PBE0@PBE predicts that monoclinic GaLiSiO4 (space group C2/m) (under 4 GPa) has a theoretical band gap of 6.4 eV.
PBEsol predicts that orthorhombic V2O5 (space group Pmma) (constrained to the Ta2O5 lattice) has an average nearest-neighbor distance ⟨dNN⟩ of 1.812 Å and an average distance from the V site to its first coordination shell of 2.022 Å.
LDA predicts that monoclinic ZnTl2Cl4 (space group P2_1) (remark: doubtful: it relaxed to a cell whose proportions differ from the given one's by over 8%) has a hole effective mass (harmonic mean over directions) of 1.296 m0.
PBEsol gives orthorhombic In4PSb3 (space group Pmm2) (uniaxial strain ∥ [001]: +2.4%) a theoretical band gap of 0.0 eV.
PBEsol predicts that monoclinic Mg2SiGeN4 (space group Pc) ((010) biaxial strain, ε∥ = +1.5%, ε⊥ = 0) (remark: doubtful) has an E_strained − E_unstrained of 5.931 meV/atom.
GFN1-xTB (tight binding) gives delta′-Ti2N ((001) plane strained biaxially by -1%) a cell volume per atom of 12 A^3/atom. When unstrained Ti2N (I41/amd) is measured, the volume is 12.58 Å³/atom (diffraction).
PBE predicts that wurtzite AlN (uniaxial strain ∥ [11-20]: +1.5%) has a theoretical band gap of 3.9 eV. In experiments on unstrained AlN (2H, P63mc), the band gap is 6.2 eV (300 K).
PBE predicts that rhombohedral AlBN2 (space group R3m) ((0001) biaxial strain, ε∥ = +1%, ε⊥ = 0) has an average nearest-neighbor distance ⟨dNN⟩ of 1.658 Å, a shortest bond length from Al to its first coordination sphere of 1.825 Å and a longest Al–neighbour distance in the first coordination sphere of 1.893 Å.
PBE+D3(BJ) predicts that monoclinic Ga2In6Se5S3 (space group Pm) ((001) plane strained biaxially by -0.8%) has a longest In–neighbour distance in the first coordination sphere of 2.775 Å and a strain perpendicular to the (001) plane of 0.508 %.
MACE-MPA-0 (machine-learned potential) predicts that monoclinic MoZrSi4 (space group P2) ((010) plane strained biaxially by +0.8%) has a cell volume per atom of 15 A^3/atom.
PBEsol gives C36 Co2Ta a formation enthalpy of -0.3 eV per atom.
PBEsol predicts that orthorhombic Ti2TaZrSi4 (space group Pmmm) ((100) biaxial strain, ε∥ = -3.6%, ε⊥ = 0) has a near-Fermi-level density of states (DOS, window half-width ≈ 0.2 eV) of 0.506 states/eV per atom, an E_strained − E_unstrained of 46.23 meV/atom and a ⟨σ∥⟩ (tension positive) of -13.96 GPa.
LDA gives a sheet of Tl4O3 (+1% biaxial strain in its plane) an E_vac − E_CBM of 3.9 eV.
PBE+D3(BJ) gives cristobalite-type BAsO4 ((001) plane strained biaxially by -3%) an E_strained − E_unstrained of 3.934 meV/atom and a ⟨σ∥⟩ (tension positive) of -1.877 GPa.
PBE gives monoclinic Sn3GeSi2N8 (space group Pm) (remark: doubtful) a hole effective mass (harmonic mean over directions) of 1.954 m0.
PBE predicts that HfSnO4 (space group Cmmm) has a cell volume per atom of 13 A^3/atom.
r2SCAN+D3(BJ) predicts that SnSSe (space group P3m1) has a theoretical direct band gap of 1.042 eV.
PBE gives Cd3ZnSe4 (space group P21) (+1.5% uniaxial strain along [001], other dimensions held) a hole effective mass (harmonic mean over directions) of 0.198 m0, an E_strained − E_unstrained of 1.423 meV/atom and a uniaxial tensile stress (negative in compression) of 1.082 GPa.
PBE gives RuIrCo (space group P3m1) a theoretical band gap of 0.0 eV.
PBEsol predicts that SnSi5C6 (space group P3m1) (-1.5% uniaxial strain along [0001]) has an E_strained − E_unstrained of 3.896 meV/atom and a uniaxial tensile stress (negative in compression) of -7.423 GPa.
PBEsol gives orthorhombic MoW2O9 (space group Cmmm) (uniaxial strain ∥ [010]: -2%) (remark: doubtful: the gap is so narrow that the bands may be inverted) a hole effective mass (harmonic mean over directions) of 1.859 m0.
PBEsol predicts that tetragonal NbBiBa2O6 (space group P4/mmm) has a theoretical band gap of 0.0 eV. Experiment gives NbBiBa2O6 (double perovskite, R-3) a band gap of 2.8 eV (film, 300 K, UV-vis-NIR absorption).
PBE predicts that trigonal HfTi2CN2 (space group P3m1) ((0001) biaxial strain, ε∥ = +2%, ε⊥ = 0) has a theoretical band gap of 0.0 eV.
HSE06@PBE gives rhombohedral LaAlO3 (space group R-3c) (+3% biaxial strain in the (11-20) plane) a theoretical direct band gap of 5.152 eV. As measured, unstrained LaAlO3 (perovskite, R-3c) has a band gap of 5.6 eV.